Ag2 Au2 Sr1 (space group I4/mmm); PBEsol+D3 (remark: doubtful: it includes the strain energy of another functional's geometry); formation energy: -0.35 eV/atom
Cu4 Ga2 Ni1 Pt5 (space group C2/m), at 8 GPa; r2SCAN (remark: without LO-TO splitting); highest zone-center phonon frequency: 258 cm-1
Ba2 O6 Ta1 Y1 (space group C2/m); MACE-MPA-0 (machine-learned potential); volume: 15.6 Å³/atom
Ag3 Ga1 La2 (space group Cm); r2SCAN; volume: 24.0 Å³/atom
Zn2SiO4 (space group I-42d); r2SCAN; lowest optical phonon at the zone centre (negative if imaginary): 103.6 cm⁻¹
In1 Nd1 O1 (space group P4/nmm); r2SCAN; volume: 23.0 Å³/atom
In1 Rh7 (space group Fm-3m); HSE06; formation energy: -0.13 eV/atom
Ge1 Mo1 Si3 V1 (space group Cm); PBEsol; volume: 13.3 Å³/atom
Ca3S2Se (space group P-3m1); PBEsol (remark: without LO-TO splitting); highest zone-center phonon frequency: 306 cm-1
Mg3NSb (space group Pm-3m); r2SCAN (remark: without LO-TO splitting); highest zone-center phonon frequency: 458 cm-1
Bi2 Nb1 O10 Ta1 (space group Amm2); HISS; bulk modulus: 79 GPa
PbSbNO2 (space group Ima2); r2SCAN (remark: doubtful); formation energy: -0.63 eV/atom
Bi1 Ca1 I6 K1 (space group P312), +1.6% biaxial strain in the (0001) plane; r2SCAN; lattice constant a: 8.109 Å; lattice constant c: 7.499 Å; density: 4.082 g/cm³; mean distance to the nearest neighbour: 3.164 Å; shortest distance from Bi to its first shell of neighbours: 3.108 Å; longest distance from Bi to its first shell of neighbours: 3.108 Å
Mn1 S1 (space group I-4m2); LDA; highest zone-centre vibration of the computed cell: 344.8 cm⁻¹; largest spin moment on one atom: 4.145 μB; vs experiment: Mn1 S1 (α, Fm-3m): ordered moment 5 μB (for Mn, 4.2 K)
Cl2 Cu1 K1 (space group I-42d); PET-MAD-S 1.6+D3(BJ) (machine-learned potential) (remark: doubtful: it relaxed to a cell whose proportions differ from the given one's by over 8%); elastic constant C44: 9.91 GPa; Poisson's ratio (Hill average): 0.330; longitudinal speed of sound in a polycrystal: 3.743 km/s; transverse speed of sound in a polycrystal: 1.886 km/s; elastic Debye temperature: 221.4 K
BN (space group F-43m), +3% shear strain between [110] and [001]; SCAN+rVV10; theoretical smallest direct gap: 8.929 eV; vs experiment: BN (hexagonal (layered), P63/mmc): smallest direct gap 6.42 eV (film, 300 K, photocurrent excitation spectroscopy)
Co1 Mo3 (space group Pm-3n); HSE06 (remark: doubtful); volume: 14.5 Å³/atom
MgLu3O (space group Pm-3m); HISS; theoretical band gap: 0.00 eV
B1 Cu2 Ga1 S4 (space group I-42m); LDA; volume: 15.6 Å³/atom
In2 O3 (space group C2/m); PET-OMat-S (machine-learned potential); lowest optical phonon at the zone centre (negative if imaginary): 51.33 cm⁻¹
Ga1 Hf2 P1 (space group Cmcm); r²SCAN+SOC; density of states within about 0.2 eV of the Fermi level: 0.346 states/eV per atom
K1 O3 (space group P2_1); MACE-MPA-0 (machine-learned potential) (remark: doubtful: it relaxed to a cell whose proportions differ from the given one's by over 8%); formation energy: -0.82 eV/atom; vs experiment: K1 O3 (I4/mcm): formation enthalpy -260.2 kJ/mol (298 K)
Al1 O4 V1 (space group F-43m), at 3 GPa; PBEsol; volume: 20.5 Å³/atom
Al1 Cd1 Ga1 Se3 Te1 (space group P1); PBEsol; volume: 26.9 Å³/atom
Br6 Cs1 Li4 Rb1 (space group C2/m), on the lattice of CsRbLi4Cl6; HSE06; theoretical smallest direct gap: 5.954 eV
wurtzite MgTe (space group P63mc), +1.5% biaxial strain in the (0001) plane; HSE12s; volume: 34.1 Å³/atom; vs experiment: unstrained MgTe (P63mc): volume 33.00 Å³/atom (diffraction)
BaZn2AgSi (space group I4mm); PBEsol; resistivity times mean free path, ρλ (in the basal plane): 13.38 10⁻¹⁶ Ω m²; resistivity times mean free path, ρλ (along c): 16.55 10⁻¹⁶ Ω m²; Poisson's ratio (Hill average): 0.297; longitudinal speed of sound in a polycrystal: 4.065 km/s; transverse speed of sound in a polycrystal: 2.185 km/s; elastic Debye temperature: 263.6 K
Cl4 Hf1 (space group I-42m), on the lattice of TiCl4; vdW-DF-cx; lowest optical phonon at the zone centre (negative if imaginary): 73.21 cm⁻¹
Ba1 Br1 Cl1 H1 (space group Pm), at 4 GPa; optB88-vdW; volume: 24.8 Å³/atom
Au3 Mg1 (space group I4/mmm); HISS; density of states within about 0.2 eV of the Fermi level: 0.235 states/eV per atom; mean Fermi velocity: 14.65 10⁵ m/s
KAgAlF6 (space group C2); SevenNet-l3i5 (machine-learned potential) (remark: doubtful; without LO-TO splitting); highest zone-center phonon frequency: 514 cm-1
CdSnO3 (space group P21/m), -2.25% uniaxial strain along [010]; r²SCAN-L; energy relative to the unstrained cell: 4.350 meV/atom; uniaxial stress, positive in tension: -3.981 GPa